When InGa2Al2P5 [#160] (biaxially strained by -1.5% in the (11-20) plane) is calculated with PBEsol, the hole mass (harmonic mean over directions) is 0.308 m_e, the energy relative to the unstrained cell is 5.224 meV/atom and the mean in-plane stress, positive in tension is -2.575 GPa.

When V2TaNbO8 [C2/m] (-3% biaxial strain in the (100) plane) is calculated with LDA, the longest distance from O to its first shell of neighbours is 1.999 Å and the strain normal to the (100) plane is 3.635 %.

We ran LDA on GeWO5 [#51] (remark: doubtful) and found that its density of states within about 0.4 eV of the Fermi level is 0.169 states/eV per atom.

We ran EAM (force field) on Fe2Co3Ni [#156] (under biaxial strain of +3% in the (11-20) plane, other dimensions fixed) and found that its energy relative to the unstrained cell is 19.95 meV/atom and its mean in-plane stress, positive in tension is 8.672 GPa.

When TiO2 (titanium(IV) oxide) [#152] (biaxially strained by +1.2% in the (0001) plane) is calculated with Buckingham (force field), the volume is 21.5 Å³ per atom. In the lab, unstrained TiO2 (P42/mnm) shows a volume of 10.41 Å³/atom (diffraction).

We ran PET-OMAD-S (machine-learned potential) on CdHg3S2Se2 [#156] (remark: without LO-TO splitting) and found that its highest zone-center phonon frequency is 269 cm⁻¹.

When beta-tritin tetranitride [#176] is calculated with LDA (remark: doubtful: the gap is so narrow that the bands may be inverted), the hole mass (harmonic mean over directions) is 2.251 m_e.

We ran PET-OMat-S (machine-learned potential) on RuNiSi4 [R-3m] (at 5 GPa) and found that its volume is 13.9 Å³ per atom.

When ideal β-cristobalite germanium oxide is calculated with PET-MAD-S 1.6 (machine-learned potential), the volume is 20.6 Å³ per atom. In the lab, GeO2 (P42/mnm) shows a volume of 9.26 Å³/atom (diffraction).

When antiperovskite Cr3GaN is calculated with PBE, the lowest optical phonon at the zone centre (negative if imaginary) is 94.64 cm⁻¹.

We ran r2SCAN+rVV10 on ZnCl2 (zinc(II) chloride) [#166] and found that its volume is 21.0 Å³ per atom. Experiment gives ZnCl2 (P21/c) a volume of 25.33 Å³/atom (diffraction).

We ran PET-OMat-S (machine-learned potential) on EuGa2S2Se2 [#6] (biaxially strained by +1.5% in the (001) plane) and found that its volume is 26.0 Å³ per atom.

We ran LDA on Sc5SbSe4Te5 [#8] and found that its density is 5.460 g/cm³, its mean distance to the nearest neighbour is 2.702 Å, its lattice constant a is 20.59 Å, its lattice constant b is 3.943 Å, its lattice constant c is 10.62 Å and its β of the conventional cell is 113.4 °.

We ran PBE+D3(BJ) on SbVBr8 [P2] (-1.5% biaxial strain in the (010) plane) (remark: doubtful: the gap is so narrow that the bands may be inverted) and found that its hole mass (harmonic mean over directions) is 0.631 m_e.

We ran PET-MAD-S 1.6 (machine-learned potential) on a nanosheet of WSSe (+1.6% equibiaxial in-plane strain) and found that its lowest optical phonon at the zone centre (negative if imaginary) is 186.5 cm⁻¹.

When Cu3ZnSSe3 [#6] is calculated with PBE, the density is 5.252 g/cm³, the mean distance to the nearest neighbour is 2.338 Å, the lattice constant a is 6.519 Å, the lattice constant b is 3.843 Å, the lattice constant c is 6.626 Å and the β of the conventional cell is 90.02 °.

When CuSn2ZnO4 [#107] is calculated with PBE+D3, the density of states within about 0.2 eV of the Fermi level is 0.211 states/eV per atom.

We ran PBEsol on Rh2Ni3Al10 [P4/mmm] (+4.5% biaxial strain in the (001) plane, other dimensions held) and found that its mean distance to the nearest neighbour is 2.546 Å, its shortest distance from Ni to its first shell of neighbours is 2.523 Å and its longest distance from Ni to its first shell of neighbours is 2.709 Å.

When lonsdaleite germanium (shear strain of +3.6% between the [11-20] and [0001] directions) is calculated with PBEsol, the lowest optical phonon at the zone centre (negative if imaginary) is 48.38 cm⁻¹.

When V6Zn2CSe [#123] (fixed Mn6Zn2CSe cell) is calculated with PBEsol, the calculated band gap is 0.00 eV.

We ran MACE-MPA-0 (machine-learned potential) on PdNiAu2Sn4 [P-3m1] and found that its volume is 21.3 Å³ per atom.

When Sr3Bi4 [#43] is calculated with SevenNet-0 (machine-learned potential) (remark: without LO-TO splitting), the highest zone-center phonon frequency is 88 cm⁻¹.

We ran PBEsol on Pb3S2Se [#139] (under biaxial strain of +2.4% in the (001) plane, other dimensions fixed) and found that its calculated band gap is 0.47 eV.

When V2MnRu [#123] is calculated with SevenNet-l3i5 (machine-learned potential), the elastic constant C44 is 66.11 GPa, the Poisson's ratio (Hill average) is 0.387, the longitudinal speed of sound in a polycrystal is 6.960 km/s, the transverse speed of sound in a polycrystal is 2.983 km/s and the elastic Debye temperature is 428.2 K.

When LiNbS3 [R3c] (-4.5% biaxial strain in the (0001) plane) is calculated with PBE, the volume is 18.6 Å³ per atom.

We ran PBE on Ni4AgCuSn2 [#123] and found that its density is 9.434 g/cm³, its mean distance to the nearest neighbour is 2.616 Å and its shortest distance from Ni to its first shell of neighbours is 2.589 Å.

When W2Mo2SeTe7 [#6] is calculated with rSCAN, the density of states within about 0.4 eV of the Fermi level is 0.268 states/eV per atom.

When Cd3SeTe2 [P3m1] is calculated with PBE+D3, the formation energy is -0.56 eV per atom.

We ran MACE-MPA-0+D3(BJ) (machine-learned potential) on Pd3Nb2Se8 [#55] (under biaxial strain of -3.6% in the (010) plane, other dimensions fixed) and found that its energy relative to the unstrained cell is 19.73 meV/atom and its mean in-plane stress, positive in tension is -4.083 GPa.

When IrCoNiSi6 [Imm2] is calculated with MACE-MPA-0 (machine-learned potential) (remark: without LO-TO splitting), the highest zone-center phonon frequency is 382 cm⁻¹.

When layered hexagonal scandium(III) nitride is calculated with PBEsol (remark: doubtful), the mean electronic relative permittivity is 8.307 and the long-wavelength refractive index (mean over directions) is 2.882. Experiment gives ScN (Fm-3m) an electronic permittivity of 8.3 (film, spectroscopic ellipsometry) and a refractive index of 2.46.

We ran rev-vdW-DF2 on MoWTe4 [C2/m] (+3.6% uniaxial strain along [010]) and found that its volume is 25.9 Å³ per atom.